hexagonal Ti2RhCuAl2 (space group P-6m2); MACE-MPA-0 (machine-learned potential) (remark: without LO-TO splitting); maximum zone-center phonon frequency (no LO-TO splitting) 345 cm^-1
KNaZr2O6 (space group Cm); PBEsol; static relative permittivity 14.5
hexagonal MoRu3Co2 (space group P-6m2); PBEsol+DMFT; largest long-lived d-shell local moment in the paramagnetic state 0.642 Bohr magnetons; max. instantaneous d moment 1.756 Bohr magnetons; quasi-particle mass in units of the bare band mass 1.704
hexagonal Mo2BSi (space group P63/mmc); r²SCAN+SOC; formation energy -0.32 eV atom⁻¹
SrMgO2 (space group P4/nmm), on the lattice of BaMgO2; evGW0@r²SCAN; calculated VBM–CBM gap 4.73 eV
trigonal Al3AsSb2 (space group P3m1); PBEsol; effective mass of electrons 0.10 m0
trigonal Cs2LiAlH6 (space group P-3m1); PBEsol; calculated VBM–CBM gap 2.65 eV
NiAs-type CrSe; r²SCAN+rVV10 (remark: not the ground state); cell volume per atom 19.0 A^3/atom; vs observed: volume 17.97 Å³/atom (diffraction)
tetragonal PbSe2 (space group I4/mcm), -1.5% uniaxial strain along [100]; optB88-vdW (remark: without LO-TO splitting); maximum zone-center phonon frequency (no LO-TO splitting) 246 cm^-1
ScTlSnBr6 (space group P312), -0.75% uniaxial strain along [1-100]; PBEsol (remark: without LO-TO splitting); maximum zone-center phonon frequency (no LO-TO splitting) 229 cm^-1
Li2InGaTe4 (space group I-4), at 8 GPa; SevenNet-0+D3(BJ) (machine-learned potential) (remark: doubtful: it relaxed to a cell whose proportions differ from the given one's by over 8%); cell volume per atom 25.2 A^3/atom
trigonal GeSi5 (space group P3m1), -0.75% biaxial strain in the (0001) plane; r²SCAN; lattice parameter a 3.842 angstrom; c 9.505 angstrom; ρ 2.912 g/cm3; ⟨dNN⟩ 2.354 angstrom; minimum first-shell distance around Si 2.348 angstrom; distance from Si to its farthest first-shell neighbor 2.400 angstrom